First-principles data

Na3Er4CuPd24O32 in Imm2 | DFT (r2SCAN) | formation energy -1.23 eV per atom
CaBi7V8O32 in P1 | hybrid DFT (HSE06) | calculated band gap 1.26 eV
Dy4HgS2 in Cmcm | DFT (r2SCAN) | density 8.88 g cm⁻³ | N(E_F) 0.61 per eV per atom
Y5ZrGe3Se3 in Cm | DFT (r2SCAN) | G-modulus 51 GPa | elastic modulus (E) 126 GPa
BeGeN2 in Pna21 | hybrid DFT (HSE06) | calculated minimum direct band gap 5.10 eV | bandgap calculated with spin–orbit coupling (SOC) 5.09 eV | density 4.99 g cm⁻³ | energy above the convex hull of competing phases -150 meV atom⁻¹ [lab value: BeGeN2 (Pmc21): band gap = 4.9 eV (powder, diffuse reflectance)]
Ga2Ti5N3 in R-3m | DFT (r2SCAN) | density 5.72 g cm⁻³ | energy above the convex hull of competing phases 13 meV atom⁻¹ | energy of cohesion 5.79 eV per atom | N(E_F) 0.56 per eV per atom
Na5Ta12N20 in C2/m | DFT (r2SCAN) | formation energy -1.12 eV per atom
AlGeTe in R-3m | an optimally tuned hybrid (PBE-based, with a spin-orbit correction) | calculated difference between the minimum direct gap and the fundamental gap with the optimally tuned hybrid functional 0.00 eV
PbHfO3(11-20) surface in R3c | DFT (r2SCAN) | surface energy per unit area 1.28 J/m^2
Rh2InGa(001) surface in P4/mmm | DFT (r2SCAN) | surface energy per unit area 1.46 J/m^2
Sr18Zn35Si3P34 in P3m1 | LAK | energy above the convex hull of competing phases 31 meV atom⁻¹
CsTiTaO5 in Pnma | DFT (r2SCAN) | volume per atom 15.5 Å3/atom